Simulation summary

Within r²SCAN+rVV10, Ti2ZrN3 (Immm, #71) is found to have an electronic density of states at the Fermi level N(EF) of 0.419 states/eV per atom.
Pb4Mg4S7Se (Cm) was studied in PBEsol, where its lattice parameter a equals 16.55 Å, its lattice parameter b equals 8.641 Å, its length of lattice vector c equals 6.011 Å, its density equals 4.749 g/cc, its average distance from each atom to its closest neighbor equals 2.566 Å and its cell angle beta (conventional cell) equals 90.20 degrees.
Within r²SCAN+D3(BJ)-ATM, ReWS3Se (P3m1, #156) is found to have a magnetic moment per atom of 0.10 μB per atom.
Within HSE06@PBE, ordered Mg0.5Zn0.5Te (R3m, #160) (-1% axial strain in the [11-20] direction) is found to have a calculated lowest direct bandgap of 2.152 eV.
Within vdW-DF-cx, WMoP2As2 (Cm) is found to have a formation energy per atom of -0.26 eV per atom.
Within PBE+D3(BJ), Te3O4 (Pmmm) (at 8 GPa) is found to have an atomic volume of 18.9 Å3/atom.
Within RPBE, stannite CFTS (uniaxial [110] strain of +4.5%, laterally clamped) is found to have a magnetic moment per atom of 0.50 μB per atom.
Within r²SCAN, GaPO4 (I-4) (+2.4% uniaxial strain along [110]) is found to have an atomic volume of 15.2 Å3/atom. Experimentally, unstrained GaPO4 (P3121) has a volume of 12.74 Å³/atom (293 K, diffraction).
Within PBE+D3(BJ), a sheet of Bi3Sb3SeS2Te6 (remark: doubtful) is found to have a valence band maximum below the vacuum level of 5.03 eV.
Al3MoTi4 (Cm, #8) was studied in r²SCAN, where its lattice parameter a equals 9.905 Å, its lattice parameter b equals 9.192 Å, its length of lattice vector c equals 2.834 Å, its density equals 4.746 g/cc, its average distance from each atom to its closest neighbor equals 2.717 Å and its cell angle beta (conventional cell) equals 92.59 degrees.
Within PBE, PbNi4BaSi2 (P-6m2, #187) (remark: doubtful: it includes the strain energy of another functional's geometry) is found to have a formation energy per atom of -0.26 eV per atom.
Within PET-MAD-S 1.6 (machine-learned potential), AlIn3N3As (Pmmm, #47) is found to have a formation energy per atom of 0.10 eV per atom.
PbGaV6 (Pm-3, #200) was studied in PBE, where its mean density of states in a window of roughly ±0.2 eV centred on EF equals 1.629 states/eV per atom, its spin polarization near the Fermi level equals -26.78 % and its largest single-site spin moment (m_max) equals 0.230 μB.
Mo3Si5C8 (P3m1) (+2% biaxial strain in the (10-10) plane, other dimensions held) was studied in LDA, where its calculated bandgap equals 0.00 eV.
Within r²SCAN, Nb3HfO8 (Immm, #71) ((001) plane strained biaxially by -0.8%) is found to have a lattice parameter a of 6.007 Å, a lattice parameter b of 6.760 Å, a length of lattice vector c of 6.989 Å, a density of 6.847 g/cc, an average distance from each atom to its closest neighbor of 2.011 Å and a shortest center-to-vertex distance in the Nb coordination polyhedron of 1.958 Å.
Ga2Mg2O5 (P21/m, #11) was studied in PBE0@PBE, where its calculated bandgap equals 4.99 eV.
willemite-II silicon nitride (I-43d, #220) ((111) plane strained biaxially by +0.5%) was studied in PBE, where its atomic volume equals 9.8 Å3/atom. In experiments on unstrained Si3N4 (P63/m), the volume is 10.42 Å³/atom (diffraction).
SnSi5 (P3m1) was studied in PBE, where its atomic volume equals 22.7 Å3/atom.
Fe2BiTiO6 (R3, #146) ((0001) plane strained biaxially by +1%) was studied in PBEsol (remark: doubtful: the average over energy may be far from the value at the Fermi level itself, and can even change the other way), where its mean density of states in a window of roughly ±0.2 eV centred on EF equals 0.777 states/eV per atom.
Al3CuAg3Pt (P4mm, #99) was studied in PBE, where its atomic volume equals 15.9 Å3/atom.
Within LDA, Ta (tantalum) (Im-3m, #229) is found to have a mean density of states in a window of roughly ±0.2 eV centred on EF of 1.284 states/eV per atom and an average vF of 6.302 10⁵ m/s.
PtIrTi2Si4 (Pm, #6) ((100) plane strained biaxially by +1.5%) was studied in PBE, where its mean density of states in a window of roughly ±0.2 eV centred on EF equals 0.469 states/eV per atom.
Within r²SCAN+rVV10, Ni2GeO4F2 (Pnma, #62) is found to have a magnetic moment per atom of 0.22 μB per atom.
In3Pt2Mg (R3m, #160) was studied in WC, where its atomic volume equals 21.4 Å3/atom.